First-principles data

According to LDA, LaNi2P2 (space group I4/mmm) (+2% biaxial strain parallel to (001)) has a density of states within about 0.2 eV of the Fermi level of 0.400 states/eV per atom, an energy relative to the unstrained cell of 9.221 meV/atom and a mean in-plane stress, positive in tension of 4.940 GPa.

According to r2SCAN, InGa4P2As3 (space group R3m) has a volume of 22.8 Å³/atom.

According to LDA, Ti2NiPdGa2 (space group P-6m2) (under 12 GPa) has a density of states within about 0.2 eV of the Fermi level of 0.596 states/eV per atom.

At the r2SCAN level, ordered MgS0.5Te0.5 (space group I-42d) shows a static dielectric constant of 7.1.

According to PET-OMAD-S (machine-learned potential), CaRu2Al3 (space group P4/mmm) has a bulk modulus of 107 GPa.

According to BEEF-vdW, BiSbO4 (space group P1) has a volume of 14.3 Å³/atom. Experimentally, BiSbO4 (C2/c) has a volume of 12.86 Å³/atom (293 K, diffraction).

At the r2SCAN level, In2LuAlSe6 (space group R3) (remark: doubtful) shows a static dielectric constant of 20.8.

At the r2SCAN level, YPdAg4 (space group F-43m) shows a phonon-limited resistivity at 300 K of 30.3 μΩ cm.